DFT-HSE06 gives tetragonal copper oxide CuO (P42/mmc) (remark: without LO-TO splitting) a highest zone-center phonon of 513 cm-1. In experiments on CuO (monoclinic tenorite, C2/c), the highest zone-centre phonon is 633.5 cm⁻¹ (powder, in situ Raman). DFT-PBEsol predicts that InGaAl3N5 (R3m) (+3% biaxial strain in the (0001) plane) has a theoretical smallest direct gap of 1.308 eV. DFT-HSE06 gives tetragonal intermetallic PtAg2Zn3 (P4/mmm) a formation energy of -0.28 eV/atom. DFT-r2SCAN predicts that MgSc3Ru2 (P4/mmm) has a formation energy of -0.51 eV/atom.